Computed values

We ran r2SCAN+rVV10 on monoclinic ThZrTiO6 (space group Cm) (uniaxial strain ε = +0.8% along [100]) and found that its mean atomic volume is 13.7 A^3/atom. When tetragonal TiNbC2 (space group P4/mmm) is calculated with MACE-MPA-0 (machine-learned potential), the mean atomic volume is 10.8 A^3/atom. We ran GGA-PBEsol on Cd2SnSiAs2Sb2 (space group P1) and found that its mean atomic volume is 28.6 A^3/atom. In experiments on LaNbO4 (C2/c), the volume is 13.95 Å³/atom (diffraction). When tetragonal LaNbO4 (space group I4_1/a) is calculated with r²SCAN, the mean atomic volume is 14.1 A^3/atom. When tetragonal NaBaAgSnS4 (space group I-4) is calculated with HSE, the mean atomic volume is 25.9 A^3/atom. When tetragonal Ni2AuCuIn8 (space group P422) is calculated with vdW-DF2, the mean atomic volume is 23.7 A^3/atom. We ran LDA on tetragonal KNi2Te2 (space group I4/mmm) and found that its mean atomic volume is 22.2 A^3/atom. We ran GGA-PBEsol on orthorhombic Ga2B3As3Sb2 (space group Imm2) and found that its mean atomic volume is 18.8 A^3/atom. When orthorhombic HoSCl (space group Pmmn) (uniaxial strain ε = -0.75% along [001]) is calculated with rev-vdW-DF2, the mean atomic volume is 26.0 A^3/atom. In experiments on C28H16N2 (C2/c), the volume is 10.38 Å³/atom (190 K, diffraction). When monoclinic C28H16N2 (space group C2/c) is calculated with r2SCAN+D4, the mean atomic volume is 10.0 A^3/atom. When trigonal Na2BePbP2 (space group P3m1) (-2% isotropic strain within the (0001) plane) is calculated with GGA-PBEsol, the mean atomic volume is 20.9 A^3/atom. When Sc2O3 (Ia-3) is measured, the volume is 11.89 Å³/atom (296 K, diffraction). When orthorhombic Sc2O3 (space group Pbca) is calculated with PET-OMAD-S (machine-learned potential), the mean atomic volume is 11.3 A^3/atom. We ran OFR2 on monoclinic Na2YSbO4 (space group P2/m) and found that its mean atomic volume is 13.8 A^3/atom. We ran r²SCAN on orthorhombic ordered Sn0.25Si0.75 (space group Pmmn) and found that its mean atomic volume is 23.4 A^3/atom. When tetragonal ZrCrPt6 (space group P4/mmm) is calculated with GGA-PBEsol, the mean atomic volume is 15.2 A^3/atom. Experiment gives RhHf (Pm-3m) a volume of 16.80 Å³/atom (diffraction). We ran SevenNet-l3i5 (machine-learned potential) on CsCl-type RhHf and found that its mean atomic volume is 17.6 A^3/atom. Experiment gives unstrained Cs2IrF6 (P-3m1) a volume of 18.78 Å³/atom (296 K, diffraction). We ran CHGNet 0.3.0 (machine-learned potential) on cubic Cs2IrF6 (space group Fm-3m) (+1% isotropic strain within the (111) plane) and found that its mean atomic volume is 22.0 A^3/atom. When monoclinic TaW3C2N2 (space group Cm) (uniaxial strain ε = +1.6% along [001]) is calculated with GGA-PBEsol, the mean atomic volume is 10.4 A^3/atom. We ran HSE12s+SOC on tetragonal Ni5CdP (space group P4/mmm) and found that its mean atomic volume is 12.0 A^3/atom. When monoclinic Ru2NiCu5 (space group C2/m) (at 10 gigapascals) is calculated with GGA-PBEsol, the mean atomic volume is 11.5 A^3/atom. We ran r²SCAN on tetragonal ordered Ba0.75Ca0.25S (space group P4/mmm) and found that its mean atomic volume is 31.0 A^3/atom. When TiRh7 (space group Fm-3m) is calculated with r2SCAN+SOC, the mean atomic volume is 13.8 A^3/atom. When trigonal Ag3AlGa2S6 (space group P31m) (P31m ordering, 33% unlike pairs) is calculated with HSE, the mean atomic volume is 18.7 A^3/atom. When tetragonal La2AsN (space group P4/mmm) (uniaxial strain ε = +1.2% along [110]) is calculated with r²SCAN, the mean atomic volume is 24.9 A^3/atom.